DFT results

1. trigonal Al₂GaP₂As (#156): DFT (PBE) calculated lowest direct band-gap energy E_dir 1.706 eV
2. ilmenite-type ZnSnO3 (R-3): hybrid DFT (HSE06) calculated lowest direct band-gap energy E_dir 3.364 eV; vs experiment: optical gap = 3.7 eV (at an unstated temperature, by optical absorption)
3. orthorhombic ZrSi₂O₆ (#21), under 1.5 GPa pressure: PBE0@PBE calculated lowest direct band-gap energy E_dir 7.814 eV
4. trigonal Al₃AsSb₂ (#156), +3% [0001]/[11̄00] shear strain: GW (G0W0 from LDA) calculated lowest direct band-gap energy E_dir 0.722 eV
5. monoclinic ScInSi₂O₇ (#5): hybrid DFT (HSE06) calculated lowest direct band-gap energy E_dir 5.243 eV
6. rhombohedral Cd₂SeTe (#160): PBE+D3(BJ) calculated lowest direct band-gap energy E_dir 0.297 eV
7. NaNO2 (Imm2): DFT (PBE) calculated lowest direct band-gap energy E_dir 2.617 eV; vs experiment: optical gap = 3.22 eV (77 K, optical absorption onset)
8. tetragonal SrCaHf₂O₆ (#121): HSE06@PBE calculated lowest direct band-gap energy E_dir 6.049 eV
9. orthorhombic Cs₂PbSnI₆ (#26), +1.5% biaxial strain in (001), no Poisson relaxation: HSE06@PBE calculated lowest direct band-gap energy E_dir 2.800 eV; vs experiment: CsPb0.5Sn0.5I3 (alloy, Pnma): band gap = 1.34 eV (film, optical absorption)
10. NaCl-type AgI: GW (G0W0 from PBE) calculated lowest direct band-gap energy E_dir 3.265 eV; vs experiment: AgI (wurtzite, P63mc): band gap = 2.8 eV (300 K)
11. WMoSe4 (P-6m2), +1.6% biaxial strain in the (0001) plane, other dimensions held: TASK calculated lowest direct band-gap energy E_dir 1.312 eV; vs experiment: unstrained WMoSe4 (alloy, P63/mmc): smallest direct gap = 1.56 eV (optical absorption at room temperature)
12. monoclinic CdZn₄O₅ (#8), +1.6% biaxial strain in (001), no Poisson relaxation: DFT (PBEsol) calculated lowest direct band-gap energy E_dir 0.222 eV
13. α-V₂O₅ (#59), under 1 GPa pressure: PBE+D3(BJ) calculated lowest direct band-gap energy E_dir 1.973 eV; vs experiment: V2O5 (Pmmn) at ambient pressure: smallest direct gap = 2.3 eV (powder, diffuse reflectance)
14. monoclinic Na₂Sb₂TeSe₃ (#6): PBE+D3(BJ) calculated lowest direct band-gap energy E_dir 0.985 eV
15. monoclinic AlIn₅As₆ (#8), -2% uniaxial strain parallel to [010]: SCAN calculated lowest direct band-gap energy E_dir 0.246 eV
16. orthorhombic Ga₄PAs₃ (#38): GW (G0W0 from PBEsol) calculated lowest direct band-gap energy E_dir 1.152 eV; vs experiment: Ga4PAs3 (alloy, F-43m): band gap = 1.72 eV (film, photoluminescence)
17. Sn5Ge7 (C2), +3% biaxial strain in the (010) plane: r2SCAN+rVV10 (remark: doubtful: the gap is so narrow that the bands may be crossed or inverted) calculated lowest direct band-gap energy E_dir 0.123 eV
18. zinc-blende InP (F-43m): DFT (LDA) calculated lowest direct band-gap energy E_dir 0.511 eV; vs experiment: band gap = 1.3 eV (sphalerite)
19. trigonal Ga₅AlAs₆ (#156): hybrid DFT (HSE06) calculated lowest direct band-gap energy E_dir 1.490 eV
20. TlI, two-dimensional crystal, under an in-plane biaxial strain of +1.5%: LAK calculated lowest direct band-gap energy E_dir 3.248 eV
21. TiPN3 (Amm2): hybrid DFT (HSE06) calculated lowest direct band-gap energy E_dir 1.570 eV
22. cubic Cs₂SeBr₆ (#225): HSE06@PBE calculated lowest direct band-gap energy E_dir 3.140 eV
23. MoSeTe, sheet, -1.5% uniaxial strain along a shortest lattice vector: HSE06@PBE calculated lowest direct band-gap energy E_dir 1.903 eV
24. LiNbO3 (R-3c): DFT (LDA) calculated lowest direct band-gap energy E_dir 1.697 eV; vs experiment: LiNbO3 (R3c): smallest direct gap = 4.3 eV (single crystal, 298 K, direct transition)
25. ZnTiWO6 (Cm): DFT (LDA) calculated lowest direct band-gap energy E_dir 2.591 eV
26. zinc blende ZnS (#216), -0.5% uniaxial strain parallel to [110]: GW (G0W0 from PBE) calculated lowest direct band-gap energy E_dir 3.120 eV; vs experiment: unstrained ZnS (sphalerite, F-43m): band gap = 3.6 eV
27. monoclinic W₅S₆Se₄ (#8), (001) in-plane biaxial strain of -1.6%: HSE06@PBE calculated lowest direct band-gap energy E_dir 1.880 eV
28. wurtzite GaP (P63mc), +1.8% shear strain between [0001] and [11-20]: PBE0 calculated lowest direct band-gap energy E_dir 2.882 eV; vs experiment: GaP (P63mc): band gap = 2.19 eV (nanostructure, film, 10 K, photoluminescence excitation)
29. trigonal GaAl₂As₂Sb (#156): HSEsol calculated lowest direct band-gap energy E_dir 0.579 eV
30. cubic Sr₂PbMoO₆ (#225): SCAN calculated lowest direct band-gap energy E_dir 0.694 eV
31. rhombohedral K₂TaNbO₆ (#160), -4.5% biaxial strain in (112̄0), no Poisson relaxation: DFT (LDA) calculated lowest direct band-gap energy E_dir 1.921 eV
32. WS2 (P63/mmc): DFT (PBE) calculated lowest direct band-gap energy E_dir 1.850 eV; vs experiment: smallest direct gap = 1.97 eV (roughly, as the A exciton's energy, at an unstated temperature, by spectroscopic ellipsometry, on exfoliated multilayer flakes)